{"compound": "cubic perovskite NaNbO3", "method": "PBE", "cell volume per atom [Å³/atom]": 12.6, "expt.": "volume 12.24 Å³/atom (diffraction)"}